{"formula": "tetragonal N2Sr2Zn", "sg": "I4/mmm", "xc": "DFT-r2SCAN", "volume [Å³ per atom]": 19.0, "observed": "volume 19.24 Å³/atom (diffraction)"}
{"formula": "trigonal PtS2Ti", "sg": "P3m1", "xc": "DFT-r2SCAN", "bulk modulus [GPa]": 125}
{"formula": "tetragonal Ag2As4Fe3Hf", "sg": "P4mm", "xc": "r2SCAN+rVV10", "remark": "the magnetic order is undecided", "net moment [μB per atom]": 0.81}
{"formula": "triclinic NiCO3·5H2O", "sg": "P1", "xc": "DFT-HSE06", "calculated band gap [eV]": 5.81}
{"formula": "orthorhombic InLaSe3", "sg": "Pnma", "xc": "r2SCAN+rVV10", "density [g/cm³]": 6.17, "energy above competing phases [meV/atom]": 31, "cohesive energy [eV/atom]": 4.49, "observed": "InLaSe3 (hexagonal): density 5.78 g/cm³ (directly measured density, not X-ray)"}
{"formula": "Cu2Al2O5", "sg": "P2/c", "xc": "DFT-r2SCAN", "energy of formation [eV per atom]": -2.03}
{"formula": "tetragonal AlNa3O12Ru2Si2", "sg": "I41/acd", "xc": "DFT-r2SCAN", "net moment [μB per atom]": 0.00}
{"formula": "tetragonal BeO4Se", "sg": "I-4", "xc": "DFT-r2SCAN", "net moment [μB per atom]": 0.00}
{"formula": "Lu2Zr2O7", "sg": "Amm2", "case": "(031) surface", "xc": "DFT-r2SCAN", "surface energy [J/m²]": 0.92}
{"formula": "tetragonal IrOsTi3", "sg": "I4mm", "case": "no spin", "xc": "DFT-r2SCAN", "density [g/cm³]": 11.66, "cohesive energy [eV/atom]": 6.63, "states at Fermi level [per eV per atom]": 0.33}
{"formula": "tetragonal CuO2Pd", "sg": "P42/mmc", "xc": "r2SCAN+U+rVV10", "volume [Å³ per atom]": 11.6}
{"formula": "monoclinic O5SrTeTi", "sg": "P21/c", "xc": "DFT-r2SCAN", "calculated least direct gap [eV]": 3.16}
{"formula": "tetragonal C4Mn4Y", "sg": "I4/m", "xc": "DFT-r2SCAN", "bulk modulus [GPa]": 162}
{"formula": "CoZnB", "sg": "Cmcm", "xc": "DFT-r2SCAN", "volume [Å³ per atom]": 9.9}
{"formula": "rhombohedral Mn8Si", "sg": "R-3", "xc": "DFT-r2SCAN", "volume [Å³ per atom]": 14.4}
{"formula": "InVO4", "sg": "P21/m", "case": "no spin", "xc": "DFT-r2SCAN", "energy of formation [eV per atom]": -2.10}
{"formula": "trigonal GaIr4Mn", "sg": "P-3m1", "xc": "LDA, by the generalised Bloch theorem", "period of the spin spiral, by the generalised Bloch theorem [Å]": 4}
{"formula": "Fe7Si3O10(OH)8", "sg": "P1", "xc": "r2SCAN+U+rVV10", "bulk modulus [GPa]": 77}
{"formula": "cubic Cr4CuGdS8", "sg": "F-43m", "xc": "DFT-r2SCAN", "bulk modulus [GPa]": 86}
{"formula": "KTaMoO6", "sg": "P4bm", "xc": "r2SCAN+rVV10", "calculated band gap [eV]": 0.83}
{"formula": "monoclinic Pt3Ru2V5", "sg": "P21/m", "xc": "DFT-r2SCAN", "density [g/cm³]": 12.45, "energy above competing phases [meV/atom]": 45, "cohesive energy [eV/atom]": 5.79, "states at Fermi level [per eV per atom]": 0.64}
{"formula": "monoclinic IrSe5W", "sg": "P21/c", "xc": "r2SCAN+rVV10", "net moment [μB per atom]": 0.00}
{"formula": "orthorhombic LaMgN3Ti", "sg": "Cmcm", "xc": "DFT-r2SCAN", "density [g/cm³]": 5.35, "cohesive energy [eV/atom]": 5.54}
{"formula": "orthorhombic NbO6ScSn", "sg": "Pbca", "xc": "DFT-r2SCAN", "volume [Å³ per atom]": 12.5}
{"formula": "orthorhombic SrTe4Y2", "sg": "Pnma", "xc": "r2SCAN+rVV10", "volume [Å³ per atom]": 34.1}
{"formula": "Nb3As4", "sg": "Cm", "xc": "r2SCAN+rVV10", "density [g/cm³]": 7.40, "energy above competing phases [meV/atom]": 176, "cohesive energy [eV/atom]": 5.21, "states at Fermi level [per eV per atom]": 0.36}
{"formula": "monoclinic In3O6W", "sg": "Pm", "xc": "DFT-r2SCAN", "volume [Å³ per atom]": 16.1}
{"formula": "tetragonal B4Ca3N3Ni4", "sg": "I4/mmm", "case": "(001)-oriented surface, no spin", "xc": "DFT-r2SCAN", "surface energy [J/m²]": 0.78}
{"formula": "tetragonal CrMo2O6", "sg": "P42/mnm", "xc": "r2SCAN+U", "volume [Å³ per atom]": 10.9}
{"formula": "monoclinic CInTi", "sg": "P21/m", "xc": "DFT-r2SCAN", "energy of formation [eV per atom]": -0.63}
{"formula": "rhombohedral AlCrInMnTi4", "sg": "R3m", "case": "(11-20)-oriented surface", "xc": "DFT-r2SCAN", "work function [eV]": 4.33}
{"formula": "monoclinic Fe3MgO4", "sg": "P2/m", "xc": "r2SCAN+U", "largest atomic moment [μB]": 3.43, "magnetisation [T]": 0.00, "lead of parallel spins over the best other order [meV per magnetic atom]": -52}